DFT results

compound & symmetry & case & functional & remark & result & experimental value \\
\hline
gallium monotelluride & - & 2D slab & rSCAN & - & calculated smallest valence-to-conduction band gap at the same k-point 2.238 eV & - \\
strontium aluminum niobium oxide (Sr$_{4}$AlNbO$_{8}$) & C2/m & - & DFT-PBE & - & ΔE$_{f}$ -2.91 eV per atom & - \\
HfZrSi2 & P21/c & - & DFT-PBE & doubtful: it includes the strain energy of another functional's geometry & ΔE$_{f}$ -0.90 eV per atom & - \\
Fe-Pt-Pd compound Fe$_{2}$PtPd & P4/mmm & - & DFT-PBE & - & atomic volume 13.9 Å³ per atom & - \\
hafnium germanate & Cmmm & ε$_{biax}$ = -1% in the (001) plane & DFT (LDA) & - & harmonic average of the effective mass of holes over crystal directions 1.574 m₀; energy difference ΔE with respect to the unstrained lattice 3.210 meV atom⁻¹; mean in-plane normal stress in the tension-positive convention -4.479 GPa & - \\
MgBrI & P3m1 & uniaxially strained by +1.6% along [11$\bar{2}$0] & DFT (LDA) & - & atomic volume 28.7 Å³ per atom & - \\
L12 VIr$_{3}$ & - & - & SCAN & - & atomic volume 13.3 Å³ per atom & volume 13.83 Å³/atom (diffraction) \\
SrPbHf2O6 & P4/mmm & - & DFT-PBEsol & - & bulk modulus 178 GPa & - \\
MgHf2O5 & Cmcm & -1.6% uniaxial strain along [010] & DFT-r2SCAN & - & unit-cell parameter a 3.964 angstrom; lattice constant b 10.10 angstrom; length of lattice vector c 10.40 angstrom; volumetric mass density 7.362 g/cc; average nearest-neighbor distance 2.001 angstrom; min. Hf–1NN distance 1.955 angstrom & - \\
sodium copper telluride (NaCuTe) & P4/nmm & - & DFT-HSE06 & - & calculated band gap E$_{g}$ 1.65 eV & - \\
SnBi & P63/mmc & - & WC & - & calculated band gap E$_{g}$ 0.00 eV & - \\
GeZr$_{2}$O$_{6}$ & C222 & - & MACE-MPA-0 (machine-learned potential) & without LO-TO splitting & highest Γ-point phonon frequency 865 1/cm & - \\
ordered Sn$_{0.2}$Si$_{0.8}$C & P3m1 & - & HSE06@PBE & - & calculated band gap E$_{g}$ 1.43 eV & - \\
Ca2HfRuO6 & I4/m & in the Sr2HfRuO6 lattice & DFT (LDA) & - & calculated band gap E$_{g}$ 0.00 eV & - \\
ordered CdSe$_{0.5}$Te$_{0.5}$ & R3m & ε$_{biax}$ = -2% in the (0001) plane & PET-MAD-S 1.6+D3(BJ) (machine-learned potential) & - & energy difference ΔE with respect to the unstrained lattice 6.033 meV atom⁻¹; mean in-plane normal stress in the tension-positive convention -1.556 GPa & - \\
cotunnite-type strontium dihydride & Pnma & - & PBEsol+D3(BJ) & - & effective mass of electrons 0.60 m₀ & - \\